Simulation summary

compound  symmetry  system  measured  method  remark  result
(11-20)-oriented Al2AsP surface  #156  9.8 Å thick  -  rSCAN  -  electron affinity (EA) 3.87 eV
hafnium titanium sulfide (Hf3TiS8)  #10  two-dimensional (2D) nanosheet, 2 layers thick  -  PBE+D3(BJ)  -  nearest-neighbor distance averaged over all atoms 2.493 Å; vertical distance between the top and bottom atoms 8.732 Å; average layer-to-layer distance 5.739 Å
AlCl3  C2/m  sheet, 1 layer  -  PBE+D3(BJ)  doubtful  orientationally averaged effective hole mass (harmonic average) 1.970 m_0
Ni3Sn intermetallic  #194  neutral antisite Ni on the Sn sublattice (NiSn), 24-atom supercell, Ni-rich conditions  -  PBE  -  E_f 0.68 eV
WCu2S2Se2  #35  -  -  optB88-vdW  -  calculated minimum direct energy gap 1.505 eV
(010)-oriented Sn4GeS3Te2 surface  #160  8.3 Å thick  -  HSE06  -  calculated energy gap 1.23 eV
Bi8NaKO12I2  #71  -  -  SevenNet-0 (machine-learned potential)  -  formation enthalpy -1.09 eV atom⁻¹
B20 osmium monosilicide  -  -  volume = 13.22 Å³/atom (diffraction)  PET-MAD-S 1.6 (machine-learned potential)  -  cell volume per atom 13.4 Å³ per atom
Ge3Si3N8  #6  neutral vacancy on the N sublattice (VN) (site 6 of 8), 28-site supercell  -  PBE  -  calculated largest eigenvalue gap in the neighborhood of the Fermi level 1.230 eV; calculated E_gap (HOMO-LUMO) 0.000 eV
α-PbO2-type tin dioxide  -  -  SnO2 (Pbcn): band gap = 3.74 eV (film, optical transmission)  PBE0@PBE  -  calculated energy gap 3.71 eV
Ti3Zr3N4  Cm  -  -  PBE  doubtful: it includes the strain energy of another functional's geometry  formation enthalpy -1.32 eV atom⁻¹
BN  -  Si substituting for B in a sheet, 25% Si  -  r2SCAN  doubtful  IP 4.79 eV
magnesium zinc oxide (Mg4ZnO5)  #166  neutral vacancy on the Mg sublattice (VMg) (site 1 of 2), pure-element reservoirs, 40-atom supercell  -  PBEsol  -  E_f 7.86 eV
beta-Si3N4  P63/m  neutral Si interstitial, 28-atom cell, Si-rich  -  PBE  doubtful: it includes the strain energy of another functional's geometry  E_f 6.43 eV
BiSb5Te9  Cm  sheet, 1 layer  -  PBEsol+D3(BJ)  -  IP 5.04 eV
Na2Sb4O11  #167  neutral vacancy on the Na sublattice (VNa), pure-element reservoirs, 34-atom supercell  -  LDA  doubtful: it includes the strain energy of another functional's geometry  E_f 5.61 eV
aluminum niobate (AlNbO4)  #60  (010)-oriented surface, 11.3 Å thick  -  r2SCAN  -  IP 7.10 eV
HfSnS4  C2/m  sheet, 1 layer  -  PBEsol  -  calculated energy gap 0.24 eV
LiCAF (LiCaAlF6)  #149  -  LiCaAlF6 (P-31c): band gap = 12.65 eV (single crystal, synchrotron VUV reflection and luminescence excitation spectra)  PBE0@PBE  -  calculated energy gap 10.93 eV
YTaW4 intermetallic  #216  neutral antisite Ta on the W sublattice (TaW), 24-site supercell  -  PBEsol  -  average DOS within approximately ±0.4 eV of the Fermi level 0.511 states/eV per atom
In5GaN6  P3m1  Mg substituting for In (site 2 of 5), 1 in 15  -  r2SCAN  -  a 3.474 Å; unit-cell edge length c 16.98 Å; average distance from the dopant site to its 4 nearest neighbors 2.083 Å; relative change in mean atomic volume -1.024 %
CoCu intermetallic  #187  (11-20)-oriented surface, 7.5 Å thick  -  PBEsol  doubtful: it includes the strain energy of another functional's geometry  surface energy γ 2.65 J/m²
rock-salt TiN  Fm-3m  (001) surface, 10.5 Å film  TiN (Fm-3m): work function = 4.6 eV  PBEsol  -  vacuum work function 2.94 eV
FeB-type MnB  Pnma  (001) surface, 8.2 Å film  -  r2SCAN  -  net magnetic moment μ 1.22 μB/atom
cobalt (Co)  -  (0001) slab, about 14 Å thick, with palladium in place of the outermost cobalt  -  PBE  -  nearest-neighbor distance averaged over all atoms 2.474 Å; vertical distance between the top and bottom atoms 12.53 Å; separation between a replacement atom and the closest atom in the rest of the thin film 2.669 Å
Si  C2/m  neutral Si vacancy (site 4 of 4), 48-atom cell  -  SCC-DFTB (tight binding)  -  total spin magnetic moment of the cell 0.000 μ_B; largest local magnetic moment (spin contribution) 0.000 μ_B
Ge3Si  #8  substitutional Bi on the Ge site (BiGe) (site 9 of 9), 1/27 substitution  -  r2SCAN  doubtful  ΔE_sub 1.40 eV
TaIrO4  Pmn21  La substituting for Ta, 1 in 4  -  PBEsol  -  average DOS within approximately ±0.4 eV of the Fermi level 0.270 states/eV per atom
BaFe2S4  I4/m  (100) surface, 3.6 Å film  -  r²SCAN+rVV10  doubtful: it includes the strain energy of another functional's geometry  surface energy γ 0.48 J/m²
(110)-oriented rutile-type silica surface  -  8.9 Å thick  SiO2 (phase not stated): mean surface energy = 0.3 J/m²  PBE+D3  doubtful: it includes the strain energy of another functional's geometry  surface energy γ 1.76 J/m²
tetrataenite (NiFe)  -  (110)-oriented surface, 3.5 Å thick  -  PW91  doubtful: it includes the strain energy of another functional's geometry  surface energy γ 2.28 J/m²
scandium indium yttrium nitride (Sc2InY2N5)  #71  (010)-oriented surface, 9.3 Å thick  -  revTPSS  doubtful: it includes the strain energy of another functional's geometry  surface energy γ 1.07 J/m²